Relaxed structures from a DFT study of interstitial Al in ZrSiO4 (I41/amd)

They can include metastable forms and reference structures, such as a clean host or a free molecule. Learned potentials proposed many of the starting structures, and made any amorphous part.

A periodic cell (AlO64Si16Zr16, charge -3), relaxed in HSE06 with forces of up to 0.21 eV/Å left:
97
Lattice="6.6226 -6.6226 5.988 6.6226 6.6226 5.988 -6.6226 -6.6226 5.988" pbc="T T T"
O -1.242 -1.629 2.619
O 1.192 -1.647 2.629
Si -0.036 -1.628 3.689
Zr 3.314 1.647 3.843
O 3.283 -2.871 4.174
O 3.281 -0.449 4.172
O -0.029 -2.841 4.771
O -0.005 -0.398 4.753
Zr -0.027 -4.881 5.251
Si 3.347 -1.665 5.252
O 4.5 -4.974 5.623
O 2.118 1.58 5.645
O -2.122 -4.977 5.656
O -4.548 -4.909 5.696
O 2.031 -4.928 5.699
O 4.643 1.213 5.833
O 2.099 -1.653 6.308
O 4.54 -1.689 6.326
Zr 6.729 4.942 6.646
Si 3.292 -4.982 6.703
Zr 0.002 -1.54 6.692
Si 3.35 1.576 6.722
Si -3.321 -4.933 6.771
Zr 6.734 -1.649 6.903
O 6.621 -6.191 7.148
O -0.062 -6.122 7.169
O 6.606 -3.77 7.166
O -0.101 -3.696 7.176
O 6.754 0.444 7.231
O 6.594 2.864 7.163
O -3.314 -6.171 7.808
O 3.334 -6.198 7.767
O 3.3 -3.77 7.785
O 3.29 2.819 7.77
O -3.259 -3.731 7.86
O 3.192 0.409 7.852
Zr 3.311 -8.296 8.088
Si 6.619 -4.975 8.23
Zr 3.168 -1.675 8.234
Zr -3.335 -8.254 8.261
Si -0.034 -4.917 8.252
Si 6.618 1.666 8.26
O 1.103 -1.787 8.64
O 7.976 -1.651 8.617
O 5.355 -1.63 8.586
O 1.231 -8.271 8.758
O -1.194 -8.232 8.826
O 1.223 -4.985 9.265
O 7.824 -4.957 9.313
O 5.4 -4.937 9.3
O 5.374 1.613 9.307
O 7.801 1.781 9.349
O -1.192 -4.999 9.385
Zr 3.289 -4.952 9.696
O -1.845 -2.364 9.726
Si -0.252 -1.676 9.659
Zr 3.258 1.636 9.727
Zr 9.915 1.638 9.675
Si 0.037 -8.279 9.87
O 9.624 -0.288 10.034
O 3.316 -9.498 10.076
O 3.336 -7.041 10.118
O 3.186 -2.905 10.123
Si 5.644 -1.6 10.177
O 3.094 -0.391 10.154
Al 8.305 -1.477 10.447
O 0.174 -2.876 10.838
O 6.711 -2.767 10.785
O -0.09 -0.467 10.795
O 6.726 -0.412 10.751
O 0.022 -9.535 10.865
O 0.105 -7.062 10.911
Si 10.413 -2.694 11.016
Zr -0.022 -11.607 11.229
Si 3.324 -8.286 11.158
Zr 6.658 -4.908 11.196
Si 3.548 -1.636 11.184
Zr 0.013 -4.971 11.265
O 2.112 -4.961 11.608
O 4.558 -4.855 11.628
O 2.135 -8.31 12.247
O 4.562 -8.308 12.198
O 11.14 -1.87 12.279
O 2.207 -1.64 12.281
O 8.538 -1.577 12.339
O 4.53 -1.663 12.57
Si 3.321 -4.901 12.68
O 6.802 -6.034 12.997
Zr 6.628 -1.613 12.98
O 6.613 -3.688 13.184
O 3.325 -6.133 13.702
O 3.271 -3.728 13.793
Zr 3.43 -8.196 14.211
Si 6.626 -4.951 14.199
O 5.574 -7.59 14.306
O 5.394 -4.951 15.252
O 7.803 -4.957 15.314

A periodic cell (AlO64Si16Zr16, charge +2, net moment 1 μB), relaxed in HSE06:
97
Lattice="6.6226 -6.6226 5.988 6.6226 6.6226 5.988 -6.6226 -6.6226 5.988" pbc="T T T"
O 1.203 -1.661 2.722
O -1.22 -1.619 2.662
Zr 3.322 1.651 3.746
Si -0.031 -1.625 3.759
O 3.335 -2.874 4.204
O 3.331 -0.455 4.204
O -0.056 -2.848 4.834
O -0.014 -0.426 4.838
Zr 0.185 -4.82 5.317
Si 3.336 -1.662 5.29
O -2.042 -5.26 5.647
O 2.091 1.637 5.647
O 4.567 -4.991 5.661
O -4.513 -4.912 5.682
O 2.163 -4.947 5.687
O 4.529 1.638 5.65
O 2.085 -1.682 6.328
O 4.536 -1.658 6.398
Zr 6.672 -1.655 6.634
Si -3.292 -5.034 6.735
Si 3.308 1.64 6.72
Si 3.388 -4.97 6.76
Zr -0.027 -1.609 6.763
Zr 6.586 4.961 6.768
O 0.065 -6.17 7.152
O 6.645 -6.17 7.162
O 0.014 -3.738 7.176
O 6.58 -3.707 7.174
O 6.649 0.402 7.166
O 6.554 2.85 7.216
O -3.332 -6.234 7.828
O 3.342 -6.184 7.823
O -3.205 -3.783 7.765
O 3.361 -3.743 7.815
O 3.288 0.428 7.804
O 3.298 2.896 7.754
Zr 3.32 -8.268 8.235
Si 6.634 -4.946 8.231
Zr 3.211 -1.679 8.217
Zr -3.368 -8.29 8.344
Si 0.016 -4.975 8.251
Si 6.651 1.609 8.254
O -1.23 -8.271 8.585
O 1.21 -8.293 8.648
O 1.173 -1.652 8.648
O 7.801 -1.699 8.58
O -1.234 -1.646 8.676
O 5.271 -1.41 9.058
O -1.208 -4.981 9.311
O 1.224 -4.966 9.325
O 7.861 -4.95 9.293
O 5.428 -4.933 9.324
O 7.872 1.715 9.324
O 5.469 1.436 9.395
Si -0.029 -8.281 9.694
Zr 3.314 -4.988 9.74
Si 6.728 -1.708 9.748
Zr 9.962 1.64 9.727
Zr 3.155 1.776 9.656
Si -0.023 -1.66 9.756
O 3.386 -9.419 10.135
O 3.168 -2.927 10.136
O 9.917 -2.875 10.133
O 9.894 -0.451 10.139
O 3.312 -7.023 10.161
O 3.112 -0.494 10.187
Al 4.893 -0.102 10.444
O -0.034 -9.488 10.781
O -0.019 -7.071 10.78
O 0.001 -2.876 10.832
O 6.753 -2.871 10.836
O 0.015 -0.454 10.839
O 6.691 -0.401 10.798
Zr 0.006 -11.601 11.227
Si 3.336 -8.239 11.222
Zr -0.001 -4.964 11.236
Zr 6.628 -4.972 11.222
Si 3.16 -1.773 11.236
Si 9.934 -1.663 11.218
O 4.52 -4.941 11.645
O 2.077 -4.96 11.681
O 4.612 -1.443 11.92
O 2.108 -8.284 12.279
O 4.53 -8.243 12.324
O 11.148 -1.654 12.294
O 8.722 -1.63 12.305
O 2.097 -1.754 12.417
Si 3.311 -4.957 12.732
Zr 6.687 -1.673 12.755
O 6.592 -6.17 13.137
O 6.575 -3.739 13.141
O 3.296 -6.18 13.804
O 3.365 -3.72 13.794
Zr 3.327 -8.291 14.205
Si 6.55 -4.959 14.211
O 5.347 -4.985 15.288
O 7.719 -4.967 15.309

A periodic cell (AlO64Si16Zr16, charge -3), relaxed in DD-RSH-CAM with forces of up to 0.11 eV/Å left:
97
Lattice="6.6226 -6.6226 5.988 6.6226 6.6226 5.988 -6.6226 -6.6226 5.988" pbc="T T T"
O -1.236 -1.632 2.622
O 1.184 -1.646 2.625
Si -0.035 -1.63 3.688
Zr 3.314 1.634 3.836
O 3.282 -2.863 4.174
O 3.292 -0.462 4.179
O -0.024 -2.838 4.766
O -0.002 -0.408 4.752
Zr -0.023 -4.883 5.251
Si 3.345 -1.67 5.256
O 4.494 -4.974 5.626
O 2.13 1.578 5.647
O -2.126 -4.97 5.658
O -4.537 -4.911 5.695
O 2.038 -4.93 5.695
O 4.631 1.236 5.839
O 2.103 -1.651 6.309
O 4.526 -1.693 6.333
Zr 6.732 4.939 6.638
Si 3.29 -4.985 6.701
Zr 0.008 -1.542 6.687
Si 3.343 1.566 6.733
Si -3.318 -4.93 6.772
Zr 6.742 -1.648 6.919
O 6.623 -6.182 7.146
O -0.065 -6.12 7.175
O 6.616 -3.775 7.174
O -0.09 -3.709 7.173
O 6.744 0.45 7.234
O 6.602 2.856 7.162
O -3.314 -6.166 7.802
O 3.333 -6.196 7.761
O 3.294 -3.784 7.785
O 3.285 2.807 7.771
O -3.256 -3.731 7.855
O 3.196 0.409 7.859
Zr 3.307 -8.297 8.091
Si 6.621 -4.977 8.232
Zr 3.168 -1.68 8.231
Zr -3.339 -8.252 8.257
Si -0.032 -4.92 8.252
Si 6.617 1.668 8.26
O 1.101 -1.783 8.645
O 5.362 -1.638 8.594
O 7.985 -1.645 8.616
O 1.22 -8.275 8.767
O -1.19 -8.237 8.832
O 1.216 -4.985 9.268
O 7.814 -4.966 9.319
O 5.405 -4.942 9.295
O 5.381 1.623 9.307
O 7.794 1.778 9.345
O -1.184 -4.99 9.382
Zr 3.286 -4.952 9.692
O -1.85 -2.321 9.74
Si -0.251 -1.672 9.66
Zr 3.257 1.633 9.73
Zr 9.914 1.643 9.669
Si 0.033 -8.281 9.876
O 9.61 -0.276 10.012
O 3.312 -9.492 10.078
O 3.331 -7.047 10.111
O 3.194 -2.898 10.12
Si 5.654 -1.606 10.179
O 3.112 -0.399 10.154
Al 8.307 -1.459 10.453
O 6.729 -0.42 10.741
O 0.157 -2.87 10.838
O 6.71 -2.765 10.785
O -0.093 -0.471 10.793
O 0.022 -9.531 10.868
O 0.093 -7.071 10.915
Si 10.423 -2.688 11.006
Zr -0.022 -11.604 11.233
Si 3.324 -8.282 11.154
Zr 6.656 -4.91 11.196
Si 3.551 -1.638 11.187
Zr 0.011 -4.976 11.266
O 2.118 -4.958 11.608
O 4.55 -4.852 11.621
O 2.142 -8.3 12.241
O 4.559 -8.301 12.185
O 11.128 -1.895 12.288
O 2.211 -1.644 12.275
O 8.522 -1.559 12.352
O 4.52 -1.663 12.576
Si 3.323 -4.899 12.675
O 6.784 -6.025 12.998
Zr 6.625 -1.615 12.993
O 6.615 -3.692 13.191
O 3.34 -6.123 13.693
O 3.271 -3.734 13.789
Zr 3.434 -8.184 14.2
Si 6.627 -4.948 14.201
O 5.585 -7.619 14.291
O 5.404 -4.954 15.254
O 7.798 -4.961 15.313

A periodic cell (AlO64Si16Zr16, charge +2, net moment 1 μB), relaxed in DD-RSH-CAM:
97
Lattice="6.6226 -6.6226 5.988 6.6226 6.6226 5.988 -6.6226 -6.6226 5.988" pbc="T T T"
O 1.196 -1.662 2.72
O -1.212 -1.625 2.664
Zr 3.322 1.652 3.745
Si -0.029 -1.629 3.76
O 3.33 -2.866 4.205
O 3.326 -0.464 4.205
O -0.046 -2.846 4.834
O -0.013 -0.436 4.837
Zr 0.192 -4.821 5.322
Si 3.334 -1.663 5.291
O -2.048 -5.272 5.645
O 2.096 1.643 5.642
O 4.52 1.639 5.647
O 4.56 -4.989 5.662
O -4.507 -4.925 5.684
O 2.169 -4.944 5.688
O 2.093 -1.681 6.331
O 4.529 -1.659 6.393
Zr 6.678 -1.658 6.627
Si -3.291 -5.043 6.734
Si 3.305 1.644 6.717
Si 3.387 -4.967 6.76
Zr -0.028 -1.605 6.764
Zr 6.587 4.958 6.768
O 0.068 -6.16 7.154
O 6.64 -6.165 7.163
O 0.017 -3.744 7.175
O 6.586 -3.718 7.171
O 6.651 0.404 7.165
O 6.554 2.834 7.223
O 3.296 2.893 7.749
O -3.328 -6.231 7.831
O 3.342 -6.174 7.822
O -3.209 -3.796 7.763
O 3.357 -3.748 7.814
O 3.281 0.436 7.793
Zr 3.323 -8.265 8.237
Si 6.634 -4.948 8.231
Zr 3.211 -1.676 8.214
Si 0.017 -4.972 8.253
Si 6.649 1.597 8.258
Zr -3.375 -8.289 8.352
O -1.224 -8.274 8.589
O 1.201 -8.291 8.644
O 7.791 -1.698 8.586
O -1.225 -1.648 8.675
O 1.168 -1.648 8.651
O 5.275 -1.41 9.07
O -1.199 -4.98 9.312
O 1.217 -4.963 9.327
O 7.854 -4.952 9.291
O 5.436 -4.933 9.324
O 7.863 1.706 9.328
O 5.476 1.409 9.399
Si -0.028 -8.281 9.693
Zr 3.312 -4.983 9.741
Zr 9.962 1.639 9.725
Zr 3.145 1.782 9.653
Si -0.023 -1.661 9.757
Si 6.724 -1.706 9.753
O 3.373 -9.4 10.134
O 3.167 -2.917 10.136
O 9.921 -2.866 10.133
O 9.899 -0.457 10.14
O 3.314 -7.02 10.164
O 3.14 -0.498 10.179
Al 4.901 -0.106 10.451
O -0.029 -9.479 10.781
O -0.014 -7.079 10.778
O 0 -2.868 10.834
O 6.754 -2.864 10.838
O 0.012 -0.462 10.838
O 6.683 -0.409 10.805
Zr 0.004 -11.605 11.228
Si 3.335 -8.231 11.223
Zr -0.002 -4.964 11.237
Zr 6.627 -4.972 11.218
Si 3.169 -1.766 11.23
Si 9.937 -1.662 11.218
O 4.51 -4.938 11.646
O 2.082 -4.958 11.681
O 4.615 -1.441 11.906
O 2.116 -8.276 12.282
O 4.524 -8.242 12.323
O 11.144 -1.652 12.295
O 8.731 -1.63 12.303
O 2.112 -1.745 12.408
Si 3.308 -4.955 12.732
Zr 6.693 -1.674 12.758
O 6.588 -6.163 13.137
O 6.573 -3.746 13.14
O 3.296 -6.171 13.804
O 3.355 -3.728 13.796
Zr 3.329 -8.292 14.206
Si 6.543 -4.958 14.211
O 5.344 -4.984 15.283
O 7.7 -4.962 15.311
